Benchmark for NASICON Nb2(PO4)3

Volume: calculated: r²SCAN+rVV10 14.19 Å³/atom | experiment: 14.21 Å³/atom (diffraction)